Calculations on Li2ZnSi in F-43m with LAK yield a calculated lowest direct bandgap of 1.60 eV. With HSE06 hybrid DFT, we obtain for WSeBr4 in I4 a calculated lowest direct bandgap of 2.22 eV. With HSE06 hybrid DFT, we obtain for CeNBr in P4/nmm a calculated lowest direct bandgap of 2.52 eV. With HSE06 hybrid DFT, we obtain for Rb2O2·2H2O in Immm a calculated lowest direct bandgap of 4.83 eV. Calculations on AlI3 in Imm2 with r²SCAN+rVV10 yield a calculated lowest direct bandgap of 2.59 eV. With DFT (PBEsol), we obtain for Ba4O3(O2) in P4mm a calculated lowest direct bandgap of 2.19 eV. With r2SCAN meta-GGA, we obtain for TlReO4 in I41/a a calculated lowest direct bandgap of 3.43 eV. With HSE06 hybrid DFT, we obtain for MgZnSbN3 in P21 a calculated lowest direct bandgap of 2.17 eV. Experimentally, NaBiS2 (alloy, Fm-3m) has a band gap of 1.4 eV (nanostructure, optical absorption). With HSE06 hybrid DFT, we obtain for NaBiS2 in P4/nmm a calculated lowest direct bandgap of 1.20 eV. With HSE06 hybrid DFT, we obtain for Rb3PdH5 in P4/mbm a calculated lowest direct bandgap of 3.81 eV. With HSE06 hybrid DFT, we obtain for Cu6W5S10Br6 in Cm a calculated lowest direct bandgap of 2.34 eV. With HSE06 hybrid DFT, we obtain for Sr3InRhO6 in R-3c a calculated lowest direct bandgap of 3.49 eV.